Formula & Symmetry & Case & measured & Theory & Remark & Result \\
\hline
CdLi$_2$SiSe$_4$ & I$\bar{4}$, tetragonal & - & - & HSE06 hybrid DFT & - & lattice constant a 5.921 Å; lattice constant c 11.11 Å; density 4.010 g/cm³; mean distance to the nearest neighbour 2.400 Å \\
W$_2$Ta$_3$N$_5$ & P$\bar{6}$m2, hexagonal & - & - & DFT (PBEsol) & - & density of states within about 0.2 eV of the Fermi level 0.362 states/eV per atom; shear modulus (Hill average) 200.0 GPa; Young's modulus (Hill average) 510.1 GPa; elastic constant C11 661.8 GPa; elastic constant C12 196.4 GPa; elastic constant C13 235.9 GPa \\
gallium antimonide (GaSb) & Pa$\bar{3}$, cubic & - & GaSb (cubic, F-43m): thermal conductivity = 0.33 W/(cm K) (300 K) & r2SCAN meta-GGA & metallic, and in good metals electrons carry most of the heat; the lattice part leaves out scattering by electrons, so may be too high & lowest optical phonon at the zone centre (negative if imaginary) 50.33 cm⁻¹; mean lattice thermal conductivity at 300 K 11.05 W/(m K); mean lattice thermal conductivity at 300 K with a single isotope of each element 11.16 W/(m K) \\
Sn$_2$MgBaTe$_4$ & P2/m, monoclinic & - & - & DFT (PBEsol) & - & volume 32.8 Å³/atom \\
NaAuBaSe2 & P2/c & - & - & MACE-MPA-0 (machine-learned potential) & - & volume 30.9 Å³/atom \\
Fe$_2$DyO$_6$ & P$\bar{3}$1m, trigonal & - & - & HISS & - & calculated band gap 0.00 eV \\
Nb3CrRu4 & Im-3m & - & - & DFT (PBEsol) & - & density of states within about 0.2 eV of the Fermi level 0.877 states/eV per atom; spin polarisation near the Fermi level 33.22 %; shear modulus (Hill average) 65.73 GPa; Young's modulus (Hill average) 181.3 GPa; elastic constant C11 287.1 GPa; elastic constant C12 231.5 GPa \\
Lu3ScZn2In2 & I4mm & - & - & DFT (PBEsol) & - & density of states within about 0.4 eV of the Fermi level 0.635 states/eV per atom; shear modulus (Hill average) 38.26 GPa; Young's modulus (Hill average) 97.79 GPa; highest zone-centre vibration of the computed cell 203.7 cm⁻¹; energy of mixing from Sc2ZnIn and Lu2ZnIn in the P4/mmm structure 3.789 meV/atom; Poisson's ratio (Hill average) 0.278 \\
Nb2TiAu2 & I4/mmm & - & - & MACE-MPA-0 (machine-learned potential) & - & bulk modulus 185 GPa \\
corundum-type indium oxide & - & (11$\bar{2}$0) in-plane biaxial strain of +1.5%, no out-of-plane cell relaxation & In2O3 (R-3c): highest zone-centre phonon = 590 cm⁻¹ (the highest Raman-active mode, of Eg symmetry, at room temperature, by Raman scattering, on a powder) & r2SCAN meta-GGA & without LO-TO splitting & highest zone-center phonon frequency 583 cm-1 \\
Ta3Nb3Pt2 & Pmm2 & - & - & r2SCAN meta-GGA & - & lattice constant a 5.136 Å; lattice constant b 5.197 Å; lattice constant c 5.171 Å; density 14.58 g/cm³; mean distance to the nearest neighbour 2.646 Å \\
AuAgY$_2$Sr$_2$Se$_6$ & Amm2, orthorhombic & - & - & r2SCAN-L & - & hole mass (harmonic mean over directions) 0.479 m_e; energy of mixing from SrYAgSe3 and SrYAuSe3 in the Cmcm structure -0.538 meV/atom \\
Ag2Al & C2/c & - & - & r2SCAN meta-GGA & - & density of states within about 0.2 eV of the Fermi level 0.293 states/eV per atom \\
ordered LiHgP$_{0.5}$Sb$_{0.5}$ & R3m, rhombohedral & - & - & SevenNet-0 (machine-learned potential) & doubtful: it relaxed to a cell whose proportions differ from the given one's by over 8% & bulk modulus 38 GPa \\
delta-Al$_3$Pd$_2$ & - & (11$\bar{2}$0) in-plane biaxial strain of -1% & - & DFT (PBEsol) & - & density of states within about 0.2 eV of the Fermi level 0.234 states/eV per atom; energy relative to the unstrained cell 2.685 meV/atom; mean in-plane stress, positive in tension -2.762 GPa \\
SnIrSc$_2$ & P4/mmm, tetragonal & - & - & HSE06 hybrid DFT & - & density of states within about 0.2 eV of the Fermi level 0.386 states/eV per atom \\
YGaN2 & P-4m2 & - & - & DFT (PBEsol) & - & elastic constant C13 120.1 GPa; elastic constant C33 171.8 GPa; elastic constant C44 26.48 GPa; Poisson's ratio (Hill average) 0.391; longitudinal speed of sound in a polycrystal 5.816 km/s; transverse speed of sound in a polycrystal 2.464 km/s \\
zinc oxide (ZnO) & - & - & thermal conductivity = 60 W/(m K) (300 K), thermal conductivity = 60 W/(m K) (wurtzite, in the basal plane), thermal conductivity = 54 W/(m K) (single crystal, along c, 300 K) & DFT (PBEsol) & - & mean lattice thermal conductivity at 300 K 46.15 W/(m K); lattice thermal conductivity across the c axis at 300 K 43.75 W/(m K); lattice thermal conductivity along the c axis at 300 K 50.96 W/(m K); mean lattice thermal conductivity at 300 K with a single isotope of each element 51.16 W/(m K) \\
AlWB$_4$ & P6/mmm, hexagonal & - & - & MACE-MPA-0 (machine-learned potential) & - & formation energy -0.08 eV/atom \\
Hg$_6$S$_3$Se$_2$Te & P31m, trigonal & - & - & PET-OMat-S (machine-learned potential) & without LO-TO splitting & highest zone-center phonon frequency 226 cm-1 \\
Cs$_2$SbOF$_5$ & I4mm, tetragonal & - & - & r2SCAN meta-GGA & doubtful: two programs disagree under PBEsol & lattice constant a 6.330 Å; lattice constant c 9.800 Å; mean distance to the nearest neighbour 2.205 Å \\
PtS$_2$Cl$_2$ & C2/m, monoclinic & - & - & mTASK & - & calculated band gap 1.13 eV \\
CoFeB$_2$ & Imm2, orthorhombic & - & - & PBEsol+DMFT & - & largest lasting moment of a d shell in the paramagnet 0.235 μB; largest instantaneous moment of a d shell 1.686 μB; mass enhancement of the quasiparticles 1.402 \\
Ta$_3$Si$_2$ & P4/mbm, tetragonal & - & - & rMS-RPBEl & - & density of states within about 0.4 eV of the Fermi level 0.517 states/eV per atom \\